Calculated properties

orthorhombic K2CuBr in #63; B3LYP; cell volume per atom: 38 Å³/atom
K5H4Cl in Immm; PBEsol; cell volume per atom: 24 Å³/atom
rhombohedral K3BiF6 in #146; SevenNet-l3i5 (machine-learned potential); cell volume per atom: 21 Å³/atom
orthorhombic Lu2Mn3NiSi4 in #21; HSE06 (remark: doubtful); cell volume per atom: 17 Å³/atom
tetragonal Cs2MgPbS4 in #121; r2SCAN+rVV10; cell volume per atom: 30 Å³/atom
orthorhombic Ca2La2Ir3RuSn4 in #42; PBEsol; cell volume per atom: 23 Å³/atom
TiIr in Cmmm; MACE-MPA-0 (machine-learned potential); cell volume per atom: 15 Å³/atom [measured: TiIr (P4/mmm): volume = 14.74 Å³/atom (diffraction)]
SnSi3 in Cm; r2SCAN-L; cell volume per atom: 23 Å³/atom
orthorhombic Sc3Ir3Co3Al2In in #44; vdW-DF3-opt1; cell volume per atom: 14 Å³/atom
tetragonal LaPtAs in #109, (110) in-plane biaxial strain of +3%; HSE03; cell volume per atom: 23 Å³/atom
LuAgSSe in R-3m, +1.5% biaxial strain in the (11-20) plane; r2SCAN; cell volume per atom: 23 Å³/atom
hexagonal BP in #194, pressure: 2 GPa; GFN1-xTB (tight binding) (remark: doubtful: it relaxed to a cell whose proportions differ from the given one's by over 8%); cell volume per atom: 11 Å³/atom [measured: BP (F-43m) at ambient pressure: volume = 11.77 Å³/atom (diffraction)]
tetragonal Al2BAs3 in #119, (001) in-plane biaxial strain of +1.5%; PBEsol; cell volume per atom: 20 Å³/atom
HfNb2WO10 in P4mm; HSE06; cell volume per atom: 14 Å³/atom
monoclinic Si in #11; rVV10; cell volume per atom: 21 Å³/atom [measured: Si (Fd-3m): volume = 20.02 Å³/atom (298 K, diffraction)]
orthorhombic Ag3Al5 in #42; PBEsol; cell volume per atom: 16 Å³/atom